crystal & space group & case & theory & remark & result & experimental value \\
\hline
Mn2Co3GaS8 & R-3m & - & DFT-PBEsol & not the ground state & transverse speed of sound in a polycrystal 2.939 km/s; elastic Debye temperature 389.0 K & - \\
AuNb$_6$V & Amm2, no. 38 & - & PET-MAD-S 1.6 (machine-learned potential) & - & lowest optical phonon at the zone centre (negative if imaginary) 89.06 cm⁻¹ & - \\
SmIr₃B & Pm3̄m & +1.5% isotropic strain within the (001) plane & DFT-PBEsol & - & net moment 1.01 μB/atom & - \\
Bi$_2$CoLa$_4$ & I4/mmm, no. 139 & - & PBEsol+DMFT & - & largest lasting moment of a d shell in the paramagnet 0.087 μB; largest instantaneous moment of a d shell 1.387 μB; mass enhancement of the quasiparticles 1.027 & - \\
NbBiO$_4$ & P2/c, no. 13 & - & DFT-HSE06 & - & density 7.704 g/cm³; mean distance to the nearest neighbour 1.987 Å; lattice constant a 5.243 Å; lattice constant b 5.640 Å; lattice constant c 5.365 Å; β of the conventional cell 96.17 ° & NbBiO4 (phase not stated): density = 7.297 g/cm³ (from XRD lattice parameters) \\
NiCrCaAs$_2$ & I$\bar{4}$m2, no. 119 & 120° spin-spiral state & DFT-PBEsol & - & net moment 0.00 μB/atom & - \\
Zn$_2$Fe$_5$Cr & I4/mmm, no. 139 & - & DFT-PBEsol & doubtful & density 8.619 g/cm³; mean distance to the nearest neighbour 2.449 Å; lattice constant a 3.552 Å; lattice constant c 14.11 Å; mean distance from the Zn site to its 12 nearest neighbours 2.557 Å & - \\
C2H12F6N6Ti & C2/m & at 4 GPa & r2SCAN+D3(BJ) & - & lattice constant c 5.374 Å; density 2.118 g/cm³; mean distance to the nearest neighbour 1.232 Å; longest distance from F to its first shell of neighbours 1.864 Å; change in volume -13.32 % & - \\
MgAu₂SiTe₄ & I4̄2m & - & PET-OMat-S+D3(BJ) (machine-learned potential) & without LO-TO splitting & top optical phonon 338 cm-1 & - \\
CsUZrTe5 & Pmma & +0.75% shear strain between [001] and [010] & DFT-HSE06 & doubtful & net moment 0.23 μB/atom & - \\
Ta$_4$WC$_5$ & R3m, no. 160 & - & PET-OMAD-S (machine-learned potential) & doubtful: it relaxed to a cell whose proportions differ from the given one's by over 8%; without LO-TO splitting & top optical phonon 755 cm-1 & - \\
RbTiBr3 & P63/mmc & -2.4% biaxial strain in the (11-20) plane, other dimensions held & DFT-r2SCAN & doubtful: the k-mesh, or the interpolation on it, may be too coarse & largest spin moment on one atom 1.090 μB & - \\
rhombohedral Bi$_2$Te$_3$ & - & - & HLE17 & - & calculated band gap 0.79 eV & band gap = 0.13 eV (298 K) \\
C$_7$H$_8$S & P2$_1$, no. 4 & - & DFT (LDA) & - & calculated smallest direct gap 3.243 eV & - \\
Pd3S & Cmcm & - & DFT-PBEsol & - & volume 15.2 Å³/atom & - \\
Rb6OSe2 & P-3m1 & - & MVS & - & mean electron mass 0.36 m_e & - \\
SnCdPb$_2$S$_4$ & I4/mmm, no. 139 & - & EV93 & - & density of states within about 0.4 eV of the Fermi level 0.047 states/eV per atom & - \\
MgDy2S3 & P-3m1 & - & DFT-PBEsol & - & volume 19.7 Å³/atom & - \\
CaCdC2O6 & R-3 & - & DFT-r2SCAN & - & mean electron mass 0.82 m_e & - \\
Zn$_2$Sr$_2$As$_3$ & C2/m, no. 12 & -3.6% equibiaxial strain in (001) & N12 & - & volume 22.1 Å³/atom & unstrained Zn2Sr2As3 (C2/m): volume = 23.86 Å³/atom (173 K, diffraction) \\
Al2NP & Pmma & - & rev-vdW-DF2 & without LO-TO splitting & top optical phonon 747 cm-1 & - \\
Ti3Pt2NiSi3 & P3m1 & - & DFT-HSE06 & - & calculated band gap 1.34 eV & - \\
SnGe$_7$Se$_4$Te$_4$ & Pm, no. 6 & - & rev-vdW-DF2 & - & volume 26.3 Å³/atom & - \\
Au$_3$FeTi$_4$ & P4/mmm, no. 123 & - & DFT (LDA) & - & density of states within about 0.2 eV of the Fermi level 1.175 states/eV per atom & - \\